Simulation summary

compound  symmetry  case  method  remark  theoretical energy band gap [eV]  observed
CsBSe3  P21/c  -  HSE06@PBE  -  2.59  -
ordered SnS1.25Se0.75  R3m  -  r²SCAN  -  0.96  SnS1.25Se0.75 (alloy, P-3m1): optical gap 1.71 eV (300 K, piezoreflectance)
ordered Cs0.5Rb0.5Cl  P-3m1  (10-10)-oriented surface, 16.0 Å film  HSE06@PBE  -  5.82  -
HfS2  P63mc  2D sheet, 4 layers  HSE06  -  1.88  bulk HfS2 (P-3m1): band gap 2.06 eV (20 K, transmittance and thermoreflectance)
Hf2TiC3  Cmmm  (010)-oriented surface, 6.8 Å film  PBEsol  -  0.00  -
Ba2SnPbO6  I4/m  (100)-oriented surface, 8.9 Å film  rVV10  -  0.46  -
ZrTiSi2O8  P1  -  RPBE  -  4.23  -
β-quartz GeO2  P6222  -  HSE06@PBE  -  4.85  GeO2 (rutile, P42/mnm): band gap 4.68 eV
ZrO2  P42/nmc  (100)-oriented surface, 7.2 Å film  LDA  -  3.40  bulk ZrO2 (tetragonal, P42/nmc): band gap 5.8 eV
Ba2SrZr2SnO9  P3m1  -  PBE  -  3.88  -
Li4WO4  I4/m  (101)-oriented surface, 5.9 Å film  PBE  -  1.41  -
ordered Cd0.5Zn0.5O  Pmn21  (010)-oriented surface, 6.1 Å film  r²SCAN  -  0.17  -
wurtzite ZnTe  P63mc  -  PBEsol  -  1.05  ZnTe (P63mc): band gap 2.3 eV (nanostructure, micro-photoluminescence of single nanowires at room temperature)
KMnP  P4/nmm  (100)-oriented surface, 5.7 Å film  PBE  not the ground state  0.00  -
alpha-quartz SiO2  P3221  (0001) surface, 9.1 Å film  PBEsol  -  3.67  bulk SiO2 (quartz, P3121): band gap 9.0 eV (approximate)
TiSiN2O  Cm  -  PBE  -  2.05  -
HgZnSeTe  P3m1  (11-20)-oriented surface, 12.9 Å film  SCAN  -  0.83  -
AlGaNP  P3m1  -  PBE  -  0.00  -
BiTaO4  I41/amd  -  HSE06@PBE  -  4.03  BiTaO4 (phase not stated): band gap 2.7 eV
ordered AlAs0.2Sb0.8  Cm  -  PBEsol  -  0.43  -
Si2CN4  Aea2  -  PBE0@PBE  -  6.48  -
tetragonal PbO  -  2D sheet, 1 layer  HSE06@PBE  -  3.63  bulk PbO (litharge (α, tetragonal), P4/nmm): band gap 1.9 eV
SnTiSe4  -  sheet  HSE06  -  0.00  -
TaC  P63mc  (11-20)-oriented surface, 3.4 Å film  PBEsol  -  0.00  -
SnGeS2Se2  -  2D sheet  HSE06@PBE  -  1.05  -
ordered Mg0.25Zn0.75O  Cm  (010)-oriented surface, 6.5 Å film  PBE0@PBE  -  4.33  Mg0.25Zn0.75O (alloy, P63mc): band gap 3.83 eV (film, optical absorption)
PdAu  Pm-3m  -  LDA  -  0.00  -
Mg2ZnO3  -  (001) surface slab, about 9 Å thick ({110} on the underlying cubic axes), with Cd for the outermost Mg  LDA  -  0.15  -
Mg2Ge3O8  C2/m  (100)-oriented surface, 9.7 Å film  PBE+D3(BJ)  -  3.16  -
InAlPAs  R3m  (11-20)-oriented surface, 4.0 Å film  PBE  -  1.94  -
PbI2  Cmce  -  HSE06@PBE  -  2.86  PbI2 (P-3m1): band gap 2.55 eV (a direct gap, at about 4 K, from the exciton series)
Cs2TiCl4Br2  Imm2  (110)-oriented surface, 18.0 Å film  PBE  -  1.74  -